Computed values

Crystal, Space group, experiment, Method, Result
SBr3, "Cm, no. 8", -, HSE06+D3, ρ_calc 3.487 g cm⁻³; nearest-neighbor distance averaged over all atoms 2.341 Å; length of lattice vector a 6.806 Å; b-axis lattice constant 11.43 Å; lattice constant c 7.188 Å; β (conventional cell) 112.2 °
Bi, P63/mmc, Bi (R-3m): density = 9.747 g/cm³ (at STP), GGA-PBEsol, ρ_calc 11.56 g cm⁻³; nearest-neighbor distance averaged over all atoms 3.469 Å; length of lattice vector a 3.469 Å; lattice constant c 5.758 Å; smallest separation between any bismuth atom and another atom 3.469 Å
CuAgSi4Sb6, "Cm, no. 8", -, GGA-PBEsol, ρ_calc 5.195 g cm⁻³; nearest-neighbor distance averaged over all atoms 2.552 Å; length of lattice vector a 7.383 Å; b-axis lattice constant 12.65 Å; lattice constant c 7.382 Å; β (conventional cell) 109.9 °
PtZrTiSe6, "Cm, no. 8", -, r2SCAN+rVV10, ρ_calc 6.412 g cm⁻³; nearest-neighbor distance averaged over all atoms 2.529 Å; length of lattice vector a 18.44 Å; b-axis lattice constant 3.691 Å; lattice constant c 6.150 Å; β (conventional cell) 90.70 °
Ga4TeSeS2, "P1, no. 1", -, HSE06+D3, ρ_calc 4.580 g cm⁻³; nearest-neighbor distance averaged over all atoms 2.398 Å; length of lattice vector a 7.475 Å; b-axis lattice constant 7.480 Å; lattice constant c 8.600 Å; average nearest-neighbor distance at the 4-coordinate Ga site 2.445 Å
Na2Zn3Cd5P2As4, Fmm2, -, HSE, ρ_calc 5.154 g cm⁻³; nearest-neighbor distance averaged over all atoms 2.694 Å; length of lattice vector a 8.567 Å; b-axis lattice constant 8.679 Å; lattice constant c 20.21 Å; average nearest-neighbor distance at the 20-coordinate Na site 3.895 Å
ZrMo5, "Cmmm, no. 65", -, r²SCAN, ρ_calc 9.608 g cm⁻³; nearest-neighbor distance averaged over all atoms 2.743 Å; length of lattice vector a 4.514 Å; b-axis lattice constant 9.666 Å; lattice constant c 4.523 Å; average nearest-neighbor distance at the 8-coordinate Zr site 2.804 Å
MgCu8, "I4/mmm, no. 139", -, r²SCAN, ρ_calc 8.140 g cm⁻³; nearest-neighbor distance averaged over all atoms 2.509 Å; length of lattice vector a 7.717 Å; lattice constant c 3.650 Å; average nearest-neighbor distance at the 12-coordinate Cu site 2.571 Å
Co3Ni2AgSb6, "R-3, no. 148", -, r²SCAN, ρ_calc 8.793 g cm⁻³; nearest-neighbor distance averaged over all atoms 2.545 Å; length of lattice vector a 6.881 Å; lattice constant c 15.65 Å; average nearest-neighbor distance at the 8-coordinate Ni site 2.644 Å
calcium metavanadate (CaV2O6), "C2/m, no. 12", "a = 10.063, b = 3.674, c = 7.04 Å (powder, synchrotron X-ray diffraction, on the paper's own axes)", GGA-PBEsol, ρ_calc 3.622 g cm⁻³; nearest-neighbor distance averaged over all atoms 1.791 Å; length of lattice vector a 9.319 Å; b-axis lattice constant 3.582 Å; lattice constant c 7.089 Å; β (conventional cell) 112.8 °
C8H7NTe2, "P21, no. 4", -, HSE06+D3, ρ_calc 2.511 g cm⁻³; nearest-neighbor distance averaged over all atoms 1.213 Å; length of lattice vector a 4.155 Å; b-axis lattice constant 7.522 Å; lattice constant c 15.76 Å; β (conventional cell) 90.34 °
Nb3WCo2Si4, C2, -, r²SCAN, ρ_calc 8.387 g cm⁻³; nearest-neighbor distance averaged over all atoms 2.378 Å; length of lattice vector a 6.138 Å; b-axis lattice constant 7.692 Å; lattice constant c 6.136 Å; β (conventional cell) 108.8 °